MACE-MPA-0 (machine-learned potential) run on orthorhombic AuTe2I (Pmma), (010) plane strained biaxially by +3% finished: volume per atom = 35 Å³/atom; vs measured: unstrained AuTe2I (Pmma): volume = 30.24 Å³/atom (diffraction)
DFT-PBEsol run on TiRuNiAl (P4mm) finished: volume per atom = 13 Å³/atom
LAK run on tetragonal InGaPAs (P-4m2), (001) plane strained biaxially by -0.75% finished: volume per atom = 25 Å³/atom
SCAN run on trigonal TaNbCN (P3m1) finished: volume per atom = 11 Å³/atom
PBEsol+D3(BJ) run on trigonal CdZnS2 (P3m1) finished: volume per atom = 22 Å³/atom
DFT-PBE run on gamma-Co2SiO4, uniaxially strained by +2% along [001] finished: volume per atom = 10 Å³/atom; vs measured: unstrained Co2SiO4 (Pnma): volume = 10.56 Å³/atom (300 K, diffraction)
SevenNet-0+D3(BJ) (machine-learned potential) run on RbLiBi2O4 (C2) finished: volume per atom = 19 Å³/atom
DFT (r2SCAN) run on rhombohedral Al4Zr2C5 (R-3m) finished: volume per atom = 12 Å³/atom; vs measured: Al4Zr2C5 (R3m): volume = 11.86 Å³/atom (diffraction)